Calculated properties

Q: What does DFT-PBE give for hcp Li in P63/mmc?
A: The lowest zone-centre optic mode frequency (negative when imaginary) is 110.1 cm⁻¹.

Q: What does DFT (r2SCAN) give for Ge3Si3N8 in Imm2 (+3% biaxial strain in the (001) plane)?
A: The atomic volume is 9.4 Å3/atom.

Q: What does DFT-PBE give for ZrHfBa2O6 in Fm-3m (-1.5% [110] uniaxial strain) (remark: doubtful)?
A: The hole eff. mass (directional harmonic avg.) is 1.209 mₑ.

Task: estimate the DFT-PBE result for Mo2TiHfCN3 in P3m1 (+3.6% strain along the [1-100] axis, no transverse cell relaxation).
Answer: average distance from each atom to its closest neighbor 2.206 Å, shortest Ti–X distance (X in the first shell) 2.181 Å and maximum distance from Ti to its first-shell neighbors 2.221 Å

Q: What does DFT-PBEsol give for TiPdSi2 in Pmc21 (+3% biaxial strain in the (001) plane) (remark: doubtful: the average over energy may be far from the value at the Fermi level itself, and can even change the other way)?
A: The DOS near EF (about ±0.2 eV) is 0.422 states/eV per atom.

Q: What does vdW-DF-cx give for GaLiO2 in P63/mmc?
A: The atomic volume is 11.2 Å3/atom.
Measurements on GaLiO2 (Pna21) find a volume of 10.75 Å³/atom (diffraction).

Task: estimate the SevenNet-l3i5 (machine-learned potential) result for Ni7PdGe7Si in Pm.
Answer: lowest zone-centre optic mode frequency (negative when imaginary) 60.96 cm⁻¹

Q: What does MACE-MPA-0 (machine-learned potential) give for Al2CuTi in P4/mmm?
A: The atomic volume is 14.6 Å3/atom.

Task: estimate the DFT-PBE result for Sc2AsPO8 in I-4m2.
Answer: length of lattice vector a 6.766 Å, lattice parameter c 6.005 Å, mass density 3.912 g/cm³, average distance from each atom to its closest neighbor 1.731 Å, shortest P–X distance (X in the first shell) 1.559 Å and maximum distance from P to its first-shell neighbors 1.559 Å

Task: estimate the WC+SOC result for Sb in Pm-3m (pressure: 2 GPa).
Answer: calculated energy gap 0.00 eV
Measurements on Sb (amorphous) at ambient pressure find a band gap of 0.1 eV.

Q: What does DFT-PBE give for AlSbO4 in P3121?
A: The mass density is 3.597 g/cm³, the average distance from each atom to its closest neighbor is 1.792 Å, the length of lattice vector a is 5.324 Å, the lattice parameter c is 12.00 Å and the ⟨dNN⟩ (Sb site, 4-fold coordination) is 1.890 Å.

Task: estimate the PBE+D3(BJ) result for ZrCl4 in P2/c (at 6 GPa).
Answer: atomic volume 22.0 Å3/atom
Experiment gives ZrCl4 (Pa-3) at ambient pressure a volume of 27.48 Å³/atom (diffraction).

Task: estimate the DFT-PBEsol result for Zr2PbBaO6 in P4/mmm (+0.8% [001] uniaxial strain).
Answer: strain energy Es 0.769 meV per atom and stress along the uniaxial loading direction (positive for tension) 2.197 GPa

Q: What does DFT-PBE give for Sc2Ge2Te5 in P-3m1?
A: The average electron effective mass is 0.49 mₑ.

Q: What does revPBE give for Cu2Ni2Co in I4/mmm?
A: The DOS near EF (about ±0.2 eV) is 1.296 states/eV per atom, the degree of spin polarisation around EF is -72.35 % and the max. atomic spin moment ms is 1.762 Bohr magnetons.

Q: What does MACE-MPA-0 (machine-learned potential) give for NbTaCN in R3m (+2% (0001) biaxial strain, out-of-plane dimension fixed)?
A: The strain energy Es is 17.20 meV per atom and the half-trace of the in-plane stress tensor (compression negative) is 11.58 GPa.

Q: What does mBJ give for TiSi2O6 in C222 (pressure: 3 GPa)?
A: The calculated energy gap is 5.05 eV.

Q: What does PBE+D3(BJ) give for GeSSe in C2/m?
A: The mass density is 4.882 g/cm³, the average distance from each atom to its closest neighbor is 2.454 Å, the length of lattice vector a is 13.17 Å, the b is 3.520 Å, the lattice parameter c is 6.069 Å and the β (conventional cell) is 117.4 °.
Experimentally, GeSSe (β) has a density of 3.6 g/cm³ (after shock compression).

Task: estimate the DFT-PBEsol result for B2 FeTi.
Answer: atomic volume 12.5 Å3/atom
In experiments on FeTi (Pm-3m), the volume is 13.18 Å³/atom (diffraction).

Task: estimate the PET-OMat-S (machine-learned potential) result for Nb2C in Fd-3m (remark: doubtful: the cell is unstable against strain in DFT).
Answer: C11 194.9 GPa, C12 209.2 GPa and C44 85.94 GPa

Task: estimate the MACE-MPA-0 (machine-learned potential) result for B5AlP4As2 in Cm.
Answer: atomic volume 13.5 Å3/atom

Task: estimate the PET-MAD-S 1.6 (machine-learned potential) result for wurtzite ZnSe (ε_biax = -1.5% in the (0001) plane).
Answer: strain energy Es 4.073 meV per atom and half-trace of the in-plane stress tensor (compression negative) -1.958 GPa

Q: What does PBEsol+D3 give for BeO in P42/mnm (+2% (001) biaxial strain, out-of-plane dimension fixed)?
A: The calculated lowest direct bandgap is 6.760 eV.
Experiment gives unstrained BeO (P63mc) a band gap of 10.6 eV.

Q: What does DFT-PBE give for CuMn3N in P-4m2?
A: The calculated energy gap is 0.00 eV.